Calculated properties

When ZrZn (Pm$\bar{3}$m, No. 221) is calculated with DFT-LDA, the volume per atom is 17.2 Å^3/atom. Experimentally, it has a volume of 18.56 Å³/atom (diffraction).
When CaPd$_{2}$As$_{2}$ (I4/mmm, No. 139) is calculated with MACE-MPA-0 (machine-learned potential), the volume per atom is 19.4 Å^3/atom.
We ran SevenNet-l3i5 (machine-learned potential) on VNb$_{2}$CN$_{2}$ (P$\bar{6}$m2, No. 187) and found that its volume per atom is 10.8 Å^3/atom.
When NaTl-type LiZn (Fd-3m) is calculated with GGA-PBE, the volume per atom is 14.2 Å^3/atom. In experiments on it, the volume is 15.14 Å³/atom (diffraction).
We ran GGA-PBEsol on ZnO (F-43m) and found that its volume per atom is 11.8 Å^3/atom. In experiments on ZnO (P63mc), the volume is 11.90 Å³/atom (293 K, diffraction).
When zincblende BP (F$\bar{4}$3m, No. 216) is calculated with r²SCAN, the volume per atom is 11.6 Å^3/atom. Experimentally, it has a volume of 11.77 Å³/atom (diffraction).
When CuAu-ordered Ga2PAs (P-4m2) is calculated with DFT-LDA, the volume per atom is 21.1 Å^3/atom.
When zinc-blende ZnS (F-43m) is calculated with PET-OMAD-S (machine-learned potential), the volume per atom is 19.2 Å^3/atom. Measurements on ZnS (F-43m) find a volume of 19.78 Å³/atom (diffraction).
We ran revPBE on BaAlGeH (P3m1, No. 156) and found that its volume per atom is 22.4 Å^3/atom. Experimentally, it has a volume of 21.32 Å³/atom (300 K, diffraction).
We ran GGA-PBEsol on wurtzite GaN (P6$_{3}$mc, No. 186) (-2% uniaxial strain along [0001]) and found that its volume per atom is 11.2 Å^3/atom. Experimentally, unstrained GaN (P63mc) has a volume of 11.52 Å³/atom (diffraction).
When antifluorite Li$_{2}$O (at 9 GPa) is calculated with rigid-ion Morse (force field), the volume per atom is 7.8 Å^3/atom. As measured, Li2O (Fm-3m) at ambient pressure has a volume of 8.22 Å³/atom (diffraction).
We ran GGA-PBEsol on B$_{2}$NP (I$\bar{4}$2d, No. 122) (+0.5% biaxial strain in the (110) plane) and found that its volume per atom is 8.6 Å^3/atom.
We ran MACE-MPA-0 (machine-learned potential) on MgCN2 (R-3m) and found that its volume per atom is 11.5 Å^3/atom.
When 4H-Ag (P63/mmc) (at 7.5 GPa) is calculated with EAM (force field), the volume per atom is 16.1 Å^3/atom. In experiments on Ag (P63/mmc) at ambient pressure, the volume is 18.04 Å³/atom (diffraction).
We ran MS2 on spinel CdIn$_{2}$S$_{4}$ and found that its volume per atom is 23.1 Å^3/atom. When it is measured, the volume is 22.48 Å³/atom (diffraction).
When cubic perovskite LiBaF$_{3}$ is calculated with DFT-LDA, the volume per atom is 11.9 Å^3/atom.